DFT results

Within WC, the (11-20) surface of CaZrO3 (R3c) (11.3 Å film) is found to have an ionization energy of 5.95 eV.
A neutral tungsten vacancy defect (VW) (site 4 of 6) in ordered Hf0.5Ti0.5W7 (Cmmm, #65) (32-atom simulation cell) was studied in DFT-r2SCAN, where its mean outward shift of the defect site's first shell of neighbours equals -0.029 Å and its largest shift of a host atom equals 0.036 Å.
Tellurium replacing sulfur (TeS) (next to 2 Hf and 1 Zr) in a sheet of ordered Hf0.75Zr0.25S2 (1 out of 24) was studied in DFT-HSE06, where its electron affinity equals 4.98 eV.
A neutral Cu vacancy in V3Cu (Pm-3n) (32-atom cell) was studied in DFT-r2SCAN, where its density of states within about 0.4 eV of the Fermi level equals 1.233 states/eV per atom, its spin polarisation near the Fermi level equals 11.09 %, its net spin moment of the cell equals 9.412 μB and its largest spin moment on one atom equals 0.406 μB.
Ni3GaB (R-3m, #166) was studied in DFT-r2SCAN, where its volume equals 10.8 Å³ per atom.
Ge4Sn4SeSTe6 (I4mm) was studied in SOGGA, where its formation energy equals -0.21 eV per atom.
Arsenic replacing selenium (AsSe) (site 2 of 3) in ordered ZnS0.4Se0.6 (Cm, #8) (1 out of 9) was studied in DFT (LDA), where its theoretical widest gap near the Fermi level equals 0.958 eV and its theoretical gap between filled and empty levels equals 0.000 eV. Experimentally, ZnS0.4Se0.6 (alloy, F-43m) has a band gap of 2.83 eV (film, optical transmittance).
An ultrathin sheet of SbSeCl (C2/m, #12) (1-layer slab) was studied in HSE06+D3, where its theoretical band gap equals 1.83 eV.
Within DFT-PBEsol, the (001) surface of LiScF4 (I41/a) (7.5 Å film) is found to have an ionization energy of 9.22 eV.
The (010) surface of TaRhP (Pnma) (7.5 Å film) was studied in TASK, where its work function equals 4.11 eV.
Within vdW-DF-cx, Fe2Pt2Ni5 (C2/m, #12) (remark: doubtful: it includes the strain energy of another functional's geometry) is found to have a formation energy of -0.03 eV per atom.
Within HSE12s, AlB2PAs2 (Imm2, #44) is found to have a theoretical smallest direct gap of 2.035 eV.
Within DFT-r2SCAN, phosphorus replacing oxygen (PO) (site 2 of 3) in Al4CO4 (Cmc21, #36) (1 out of 16) is found to have a lattice constant a of 5.760 Å, a lattice constant b of 8.558 Å, a lattice constant c of 9.219 Å, a mean distance from the doped site to its 3 nearest neighbours of 2.289 Å and a change in volume per atom of 1.947 %.
Within DFT-r2SCAN, a (001)-oriented ZrAg4 surface (Immm, #71) (7.3 Å thick film) is found to have a work function of 3.36 eV.
Within DFT-PBEsol, Hg substituting for Zn (next to 6 Cu and 6 Zn) in Cu4Zn5 (I4/mmm) (1 in 15) is found to have a density of states within about 0.4 eV of the Fermi level of 0.234 states/eV per atom.
Within HISS, a (010)-oriented ScZr5N6 surface (C2/m, #12) (9.6 Å thick film) (remark: doubtful: it includes the strain energy of another functional's geometry) is found to have a surface energy of 3.14 J/m².
A (110)-cut slab of ScPt2In (with a thickness of about 7 Å) was studied in DFT-r2SCAN, where its work function equals 4.29 eV.
A (111)-cut slab of MoO2 (with a thickness of about 8 Å) was studied in DFT-PBEsol, where its magnetic moment equals 0.66 μB per atom.
The (11-20) surface of rhombohedral KO3I (R3m) (9.2 Å film) was studied in DFT-PBEsol, where its ionization energy equals 6.16 eV.
a (100)-oriented Pd4Au3Sn surface (I4/mmm, #139) (6.3 Å thick film) was studied in DFT-r2SCAN, where its surface energy equals 1.22 J/m².
a (001)-oriented NiCu surface (C2/m, #12) (3.8 Å thick film) was studied in DFT-PBEsol, where its work function equals 5.16 eV.
A (100)-cut slab of LuFe4Ge2 (thickness of about 10 Å, with substitution of the outermost Ge by Si) was studied in DFT-r2SCAN, where its density of states within about 0.2 eV of the Fermi level equals 0.799 states/eV per atom, its spin polarisation near the Fermi level equals -15.79 % and its largest spin moment on one atom equals 2.679 μB.
Within DFT-PBEsol, a (11-20)-oriented PbGeTeO6 surface (P312, #149) (7.7 Å thick film) is found to have a surface energy of 0.99 J/m².
Li4SrBi2 (C2/m, #12) was studied in DFT-PBEsol, where its volume equals 24.0 Å³ per atom.